We ran DFT (r2SCAN) on Zr3Ta5N6 (space group C2/m, monoclinic) (in the Ta5Nb3N6 lattice) and found that its density of states within about 0.4 eV of the Fermi level is 0.385 states/eV per atom, its shear modulus (Hill average) is 152.6 GPa, its Young's modulus (Hill average) is 399.7 GPa, its Poisson's ratio (Hill average) is 0.310, its longitudinal speed of sound in a polycrystal is 6.605 km/s and its transverse speed of sound in a polycrystal is 3.467 km/s.
When C10H18Br2N4S2Sn (P-1) at ambient pressure is measured, the volume is 11.75 Å³/atom (293 K, diffraction). We ran r²SCAN+D3(BJ) on C10H18Br2N4S2Sn (space group P-1, triclinic) (external pressure of 1.5 GPa) and found that its volume is 10.2 Å³ per atom.
We ran DFT-PBEsol on Pt2Cu2Mn (space group R-3m, rhombohedral) (remark: not the ground state) and found that its elastic constant C13 is 127.8 GPa, its elastic constant C33 is 316.7 GPa, its elastic constant C44 is 56.84 GPa, its largest spin moment on one atom is 3.211 μB, its Poisson's ratio (Hill average) is 0.322 and its longitudinal speed of sound in a polycrystal is 4.498 km/s.
We ran GAM on VPt (space group Pm-3m, cubic) (in the TiPt lattice) and found that its net moment is 1.40 μB per atom.
When PtAuNiGa (space group P4/nmm, tetragonal) is calculated with HISS, the calculated band gap is 0.00 eV.
Measurements on SnSe (Pnma) find a formation enthalpy of -21.5 kcal/mol (298 K). We ran DFT (r2SCAN) on rocksalt stannous selenide (space group Fm-3m, cubic) and found that its energy of formation is -0.41 eV per atom.
We ran DFT-PBEsol on TlAgCdS2 (space group P2/c, monoclinic) and found that its calculated band gap is 0.93 eV.
We ran r²SCAN+rVV10 on CaScSb2 (space group I4/mmm) (+3.6% biaxial strain in the (001) plane) and found that its volume is 29.4 Å³ per atom.
When ZnAl2GeO6 (space group P-6m2, hexagonal) is calculated with DFT (r2SCAN), the volume is 10.4 Å³ per atom.
When RhPtCu2Al2 (space group Fmm2, orthorhombic) is calculated with DFT (r2SCAN), the density of states within about 0.2 eV of the Fermi level is 0.490 states/eV per atom.
When CoAl2 (space group I4/mmm, tetragonal) is calculated with SCAN (remark: doubtful: a missing or small moment may come from starting with too little spin, or none), the volume is 12.5 Å³ per atom.
We ran BLYP on LiMgPtSb (space group F-43m, cubic) and found that its bulk modulus is 74 GPa.
When Cr6FePd5 (space group Immm, orthorhombic) is calculated with DFT-PBEsol (remark: doubtful), the net moment is 0.32 μB per atom.
When Ti2AlO (space group P63/mmc, hexagonal) is calculated with DFT-PBEsol, the bulk modulus is 165 GPa.
When Ca3MgS4 (space group Cmmm, orthorhombic) is calculated with evGW0@PBEsol, the calculated band gap is 4.46 eV.
We ran HSE12s on HfCuSi (space group P63/mmc) and found that its calculated band gap is 0.00 eV.